First-principles data

Q: What does r²SCAN give for the (101) surface of Ca3Ga2N4 (C2/c)?
A: The E_vac − E_VBM is 3.31 eV.

Task: estimate the r2SCAN+rVV10 result for a (111)-oriented surface of BiAgCs₂Br₆ double perovskite.
Answer: E_vac − E_VBM 5.86 eV
As measured, BiAgCs2Br6 (cubic double perovskite, Fm-3m) has an ionisation energy of 5.75 eV (film, UPS).

Q: What does r²SCAN give for a (001)-oriented surface of Sn₂SrBa₂O₇ (I4/mmm, no. 139)?
A: The E_vac − E_VBM is 3.86 eV.

Task: estimate the r²SCAN result for a (211)-oriented surface of B2 BaS.
Answer: E_vac − E_VBM 4.13 eV
Experimentally, BaS (cubic, Fm-3m) has an ionisation energy of 4.9 eV (298 K, photoelectric threshold).

Q: What does r2SCAN+rVV10 give for a (110)-oriented surface of InAs?
A: The E_vac − E_VBM is 5.10 eV.
In the lab, it shows an ionisation energy of 5.31 eV (single crystal, (110) face, 2.5e+15 carriers per cm³, 300 K, photoelectric emission).

Task: estimate the r²SCAN result for a (100)-oriented surface of Ta₂NiMg₂O₈ (C2/c, no. 15).
Answer: E_vac − E_VBM 5.21 eV

Task: estimate the r²SCAN result for a (001)-oriented surface of YKSiS₄ (P2₁, no. 4).
Answer: E_vac − E_VBM 4.47 eV

Task: estimate the r²SCAN result for a (011)-oriented surface of ZnY₂BaO₅ (Pnma, no. 62).
Answer: E_vac − E_VBM 4.58 eV

Task: estimate the r²SCAN result for a (110)-oriented surface of Ti₂Gd₂O₇ pyrochlore.
Answer: E_vac − E_VBM 5.92 eV

Task: estimate the r2SCAN+rVV10 result for a (010)-oriented surface of InCdAgS₃ (Cm, no. 8).
Answer: E_vac − E_VBM 6.06 eV

Q: What does r2SCAN+rVV10 give for a (101)-oriented surface of SrLiN (P4₂/mmc, no. 131)?
A: The E_vac − E_VBM is 2.09 eV.

Q: What does r²SCAN give for a (010)-oriented surface of ThSr₂O₄ (Pbam, no. 55)?
A: The E_vac − E_VBM is 4.20 eV.

Task: estimate the r²SCAN result for a (110)-oriented surface of In₅Sc₃O₁₂ (Ia3̄d, no. 230).
Answer: E_vac − E_VBM 6.67 eV

Task: estimate the r²SCAN result for a (1̄11)-oriented surface of AuCdO₂ (P1̄, no. 2).
Answer: E_vac − E_VBM 5.92 eV

Q: What does r²SCAN give for a (011̄2)-oriented surface of Ru₃ZrBa₄O₁₂ (R3̄m, no. 166)?
A: The E_vac − E_VBM is 3.10 eV.

Task: estimate the r²SCAN result for a (110)-oriented surface of TiMnMgO₄ (Imma, no. 74).
Answer: E_vac − E_VBM 3.77 eV